Calculated properties

Formula  Space group  Case  measured  Theory  Remark  Result
monoclinic W$_2$MoS$_5$Se  Cm, no. 8  atomically thin sheet, 2-layer  -  PET-OMat-S+D3(BJ) (machine-learned potential)  -  cleaving energy 0.53 J/m^2
cubic SnS$_2$  Fd$\bar{3}$m, no. 227  (001) facet, 10.5-Å-thick slab  SnS2 (2H polytype, hexagonal layered, P-3m1): electron affinity 4.16 eV (single crystal, (001) face, 300 K, IPES and XPS secondary electron cut-off)  HSE06@PBE  -  electron affinity (EA) 4.78 eV
zincite (ZnO)  -  (10$\bar{1}$0) facet, 5.6-Å-thick slab  bulk ZnO (wurtzite, P63mc): band gap 3.2 eV  PBEsol  -  calculated E$_g$ (direct) 1.280 eV
orthorhombic HfNb$_3$N$_4$  Imm2, no. 44  -  -  PBE  -  formation energy per atom -1.27 eV per atom
HfSi3O8  C2/m  neutral O vacancy (site 3 of 3), 24-atom cell, from the pure elements  -  MACE-MPA-0 (machine-learned potential)  -  formation enthalpy 6.89 eV
Pt2Mo-type VNi2  Immm  (001) surface, 7.5 Å film  -  PBEsol  -  E$_{vac}$ − E$_F$ 5.00 eV
monoclinic SnSi$_2$N$_4$  P2$_1$/m, no. 11  -  -  rSCAN  -  calculated bandgap energy 2.67 eV
zincblende CdSe  F$\bar{4}$3m, no. 216  -  band gap 1.7 eV (zincblende, 300 K)  LDA  -  calculated bandgap energy 0.56 eV
orthorhombic LaCo$_4$Ni  Cmmm, no. 65  -  -  PBEsol  doubtful: the cell and its end members may not have kept one structure  mixing enthalpy with respect to P6/mmm LaNi$_5$ and P6/mmm LaCo$_5$ -0.895 meV/atom
Cu3Al5  Pmm2  -  -  PBE+D3(BJ)  -  electronic DOS in a window of about ±0.4 eV centered on the Fermi energy 0.330 states/eV per atom
CsCl-type LiPd  Pm$\bar{3}$m, no. 221  Ni$_{\mathrm{Pd}}$, 1 out of 16  -  PBEsol  -  electronic DOS in a window of about ±0.4 eV centered on the Fermi energy 0.395 states/eV per atom
Ag2F  P-3m1  (10-10) surface, 10.0 Å film  -  LDA  -  electronic DOS in a window of about ±0.2 eV centered on the Fermi energy 0.109 states/eV per atom